Computed values

When MgAl2S4 (Pnma) is measured, the volume is 19.10 Å³/atom (diffraction). Calculations on rhombohedral MgAl₂S₄ in #160 with r2SCAN yield a volume of 18.8 Å³/atom.
Calculations on tetragonal BaCoF₄ in #121 with PBEsol+U+V yield a d share of the valence-band top by PBEsol+U+V of 57 %, a mean U by linear response of 6.59 eV and a mean V to the ligands by linear response of 1.89 eV.
With r2SCAN+rVV10, we obtain for monoclinic Si₄BiAs₅ in #8 a bulk modulus of 26 GPa.
Calculations on WTeBr4 in I4 with r2SCAN+rVV10 yield a magnetic moment of 0.00 μB/atom.